{"formula": "argyrodite Ag8GeS6", "xc": "vdW-DF-cx", "remark": "it relaxed far from the starting structure", "volume [Å³ per atom]": 19.3, "measured": "volume 19.99 Å³/atom (diffraction)"}
{"formula": "halite (NaCl)", "xc": "optB88-vdW", "volume [Å³ per atom]": 22.1, "measured": "volume 22.19 Å³/atom (diffraction)"}